Q: What does r2SCAN give for Sc2Re3Al (space group P63/mmc)?
A: The cell volume per atom is 17 Å3/atom.

Q: What does PBEsol give for Zr2ZnC (space group P6_3/mmc)?
A: The cell volume per atom is 17 Å3/atom.

Q: What does r2SCAN+U give for CsLiO (space group I4/mmm)?
A: The cell volume per atom is 24 Å3/atom.

Q: What does r2SCAN give for Tl2CaO2 (space group P-3m1)?
A: The cell volume per atom is 20 Å3/atom.

As measured, SbF3 (Ama2) has a volume of 16.76 Å³/atom (diffraction).
Q: What does r2SCAN+rVV10 give for SbF3 (space group C2221)?
A: The cell volume per atom is 16 Å3/atom.

Task: estimate the rev-vdW-DF2 result for KZn2As2 (space group I4/mmm).
Answer: cell volume per atom 23 Å3/atom

In the lab, CaAgSb (Pnma) shows a volume of 24.75 Å³/atom (diffraction).
Q: What does HSE06 give for CaAgSb (space group Pnma)?
A: The cell volume per atom is 25 Å3/atom.

Task: estimate the r2SCAN+rVV10 result for BST50 (BaSrTi2O6) (space group R3m).
Answer: cell volume per atom 12 Å3/atom

Measurements on MoO2 (P21/c) find a volume of 10.83 Å³/atom (diffraction).
Q: What does r2SCAN give for molybdenum dioxide (MoO2) (space group I4/m)?
A: The cell volume per atom is 12 Å3/atom.

Q: What does r2SCAN give for Sc3Be8P8 (space group P-3m1)?
A: The cell volume per atom is 14 Å3/atom.

Experimentally, ThSe2 (Pnma) has a volume of 25.41 Å³/atom (diffraction).
Task: estimate the rev-vdW-DF2 result for ThSe2 (space group P-62m).
Answer: cell volume per atom 25 Å3/atom

Task: estimate the r2SCAN result for LiCaGa (space group Pnma).
Answer: cell volume per atom 22 Å3/atom

Task: estimate the r2SCAN+rVV10 result for Na2GeSeCl2 (space group Pmn2_1).
Answer: cell volume per atom 22 Å3/atom

Task: estimate the PBE result for BaSi3 (space group P6_3/mmc).
Answer: cell volume per atom 23 Å3/atom

Task: estimate the r2SCAN result for Ru3Al2Si2 (space group I4/mmm).
Answer: cell volume per atom 13 Å3/atom

Q: What does r2SCAN+rVV10 give for rubidium hexafluoroarsenate (RbAsF6) (space group R-3)?
A: The cell volume per atom is 14 Å3/atom.

Task: estimate the r2SCAN+rVV10 result for K6HCl3 (space group P3m1).
Answer: cell volume per atom 37 Å3/atom

Experimentally, CsNiI3 (P63/mmc) has a volume of 36.41 Å³/atom (100 K, diffraction).
Q: What does r2SCAN+rVV10 give for CsNiI3 (space group P63/mmc)?
A: The cell volume per atom is 37 Å3/atom.

Task: estimate the r2SCAN result for Hg3SiTe2F6 (space group P-3m1) (spin-unpolarized).
Answer: cell volume per atom 20 Å3/atom

Q: What does r2SCAN+rVV10 give for KMg4As3 (space group R-3m)?
A: The cell volume per atom is 25 Å3/atom.

In experiments on ScIr2 (Fd-3m), the volume is 16.53 Å³/atom (diffraction).
Q: What does r2SCAN give for C15 ScIr2 (space group Fd-3m)?
A: The cell volume per atom is 17 Å3/atom.

Q: What does r2SCAN+rVV10 give for Rb2Ba4O (space group C222)?
A: The cell volume per atom is 65 Å3/atom.

Q: What does r2SCAN+rVV10 give for Ba2AsCl (space group I4_1/amd)?
A: The cell volume per atom is 36 Å3/atom.

Task: estimate the r2SCAN result for ThRh2Si2 (space group I4/mmm).
Answer: cell volume per atom 17 Å3/atom